DFT results

DFT-LDA predicts that a freestanding sheet of BiTe2Br4 in P-1 (1-layer) has an E_vac − E_CBM of 5.44 eV.
r2SCAN meta-GGA predicts that an AgGaSTe(0 1 0) slab in Cc (12.7-Å-thick slab) has an E_vac − E_CBM of 3.95 eV.
DFT (PBEsol) gives a Rb2CdO2(0 0 1) slab in Pbcn (6.3-Å-thick slab) an E_vac − E_CBM of 1.19 eV.
DFT (PBEsol) predicts that a CsZnInP2(0 1 0) slab in C2/m (6.2-Å-thick slab) has an E_vac − E_CBM of 3.71 eV.
DFT (PBEsol) predicts that the (010) surface of Sr2CeO4 in Pbam (15.4 Å film) has an E_vac − E_CBM of 1.91 eV.
mTASK gives a freestanding sheet of WMoSTe3 in P2_1/m (1-layer) (remark: doubtful) an E_vac − E_CBM of 3.67 eV.
TASK predicts that a RbSrSb(1 0 0) slab in P4/nmm (11.2-Å-thick slab) has an E_vac − E_CBM of 0.38 eV.
r2SCAN+D4 predicts that the (0 1 0) surface plane of tellurium dioxide (TeO2) in Fdd2 (13.2-Å-thick slab) has an E_vac − E_CBM of 2.57 eV.
HISS gives the (101) surface of GdNbO4 in I41/a (9.4 Å film) an E_vac − E_CBM of 1.06 eV.
HSE06 hybrid DFT predicts that a (010)-oriented film of Tl2Se5 (around 12 angstroms thick, outermost selenium swapped out for tellurium) has an E_vac − E_CBM of 4.10 eV.
r2SCAN meta-GGA predicts that the (1 0 0) surface plane of cesium iodate (CsIO3) in Pmn2_1 (13.1-Å-thick slab) has an E_vac − E_CBM of 2.71 eV.
r2SCAN+D3(BJ)-ATM predicts that an InGa4PAs4(11-20) slab in R3m (8.1-Å-thick slab) has an E_vac − E_CBM of 3.90 eV.
r2SCAN meta-GGA gives the (10-10) surface of SrSn2Se3 in P-3m1 (7.4 Å film) an E_vac − E_CBM of 4.35 eV.
DFT (PBEsol) gives a SrTiN2(1 0 0) slab in P4/nmm (9.6-Å-thick slab) an E_vac − E_CBM of 2.21 eV.
r2SCAN meta-GGA gives a freestanding sheet of Sn3TeSe8 in R-3m (1-layer) an E_vac − E_CBM of 5.17 eV.
HSE12 gives a freestanding sheet of arsenic trioxide (As2O3) in P2_1 (thickness of 2 layers) an E_vac − E_CBM of 1.65 eV.
DFT (PBEsol) gives a CdIn4As4Se(11-20) slab in R3m (4.3-Å-thick slab) an E_vac − E_CBM of 3.66 eV.
Experimentally, MoTe2 (P63/mmc) has an electron affinity of 4.14 eV (film, 5.6 nm, UPS valence edge combined with the Tauc gap). HISS predicts that a freestanding sheet of molybdenum ditelluride (MoTe2) in P6_3mc (thickness of 3 layers) (remark: doubtful) has an E_vac − E_CBM of 3.81 eV.
HISS predicts that an AgCuSnTe3(0 1 0) slab in P2_1/m (4.3-Å-thick slab) (remark: doubtful: this k-mesh is coarse for a metal) has an E_vac − E_CBM of 4.50 eV.
r2SCAN+D3(BJ)-ATM gives a MgZnTe2(0 1 0) slab in Pna2_1 (8.9-Å-thick slab) an E_vac − E_CBM of 2.98 eV.
r2SCAN+rVV10 predicts that a CuGaOS(0 0 1) slab in P2_1/c (14.7-Å-thick slab) has an E_vac − E_CBM of 3.99 eV.
HISS predicts that a Cs2NaTiF6(1 1 0) slab in Fm-3m (12.3-Å-thick slab) (remark: doubtful: this k-mesh is coarse for a metal) has an E_vac − E_CBM of 1.39 eV.
HISS predicts that the (10-11) surface of SrPtO3 in R-3 (9.2 Å film) has an E_vac − E_CBM of 4.34 eV.
vdW-DF3-opt1 predicts that a Cs2Cu2SSe(0 1 0) slab in Amm2 (10.7-Å-thick slab) has an E_vac − E_CBM of 1.58 eV.